Simulation summary

TiZr3 (Pm-3m)
functional: MACE-MPA-0 (machine-learned potential)
formation energy: 0.07 eV per atom

Hf2TiN3 (I4/mmm)
functional: DFT-PBEsol
resistivity times mean free path, ρλ (along c): 18.02 10⁻¹⁶ Ω m²

BaPt2Zn2 (I4/mmm), +1.12% shear strain between [100] and [001]
functional: HISS
density of states within about 0.2 eV of the Fermi level: 0.249 states/eV per atom
energy relative to the unstrained cell: 0.328 meV/atom
shear stress: 0.439 GPa

WHfSe3Te (P3m1)
functional: OFR2
remark: doubtful: it includes the strain energy of another functional's geometry
formation energy: -0.68 eV per atom

MgCdSeS (Pmm2), -2.25% biaxial strain in the (001) plane, other dimensions held
functional: DFT-PBEsol
calculated smallest direct gap: 1.002 eV

Pd5Sn (R32)
functional: hybrid DFT (HSE06)
density of states within about 0.2 eV of the Fermi level: 0.414 states/eV per atom
shear modulus (Hill average): 43.72 GPa
Young's modulus (Hill average): 120.6 GPa
elastic constant C11: 237.2 GPa
elastic constant C12: 154.4 GPa
elastic constant C13: 112.2 GPa

SrAuZn2Sn (I4mm)
functional: DFT-PBEsol
resistivity times mean free path, ρλ (along c): 13.32 10⁻¹⁶ Ω m²

Mo2RuIr5Al4 (I4/mmm), +0.8% uniaxial strain along [100]
functional: DFT (r2SCAN)
lowest optical phonon at the zone centre (negative if imaginary): 99.81 cm⁻¹

theta-alumina, -1% uniaxial strain along [010]
functional: DFT (r2SCAN)
remark: without LO-TO splitting
highest zone-center phonon: 847 cm⁻¹
measured: unstrained Al2O3 (corundum, R-3c): highest zone-centre phonon 751 cm⁻¹ (ceramic, Raman backscattering)

ordered NaAlSe0.5S1.5 (P1)
functional: hybrid DFT (HSE06)
density: 2.390 g/cm³
mean distance to the nearest neighbour: 2.411 Å
lattice constant a: 5.983 Å
lattice constant b: 6.244 Å
lattice constant c: 6.396 Å
mean distance from Se to its 2 nearest neighbours: 2.398 Å

Ti2RhNi (P4/mmm)
functional: hybrid DFT (HSE06)
formation energy: -0.60 eV per atom

SrH2PbO2Cl2 (Cm)
functional: RPA@r2SCAN
formation energy: -1.79 eV per atom